Calculations on Ca₃LaY₃O₉ (No. 146) with r2SCAN yield a volume of 15.6 Å³ per atom.
With PBEsol, we obtain for HfPtNiZn (F-43m) (+2% biaxial strain in the (111) plane) (remark: without LO-TO splitting) a highest zone-center phonon of 188 cm⁻¹.
With PET-MAD-S 1.6 (machine-learned potential), we obtain for ScHfTi₂P₂ (No. 107) a lowest optical phonon at the zone centre (negative if imaginary) of 138.0 cm⁻¹.
Calculations on rutile PbO₂ (-0.75% [100] uniaxial strain) with r2SCAN (remark: without LO-TO splitting) yield a highest zone-center phonon of 641 cm⁻¹. When unstrained PbO2 (P42/mnm) is measured, the highest zone-centre phonon is 653 cm⁻¹ (Raman).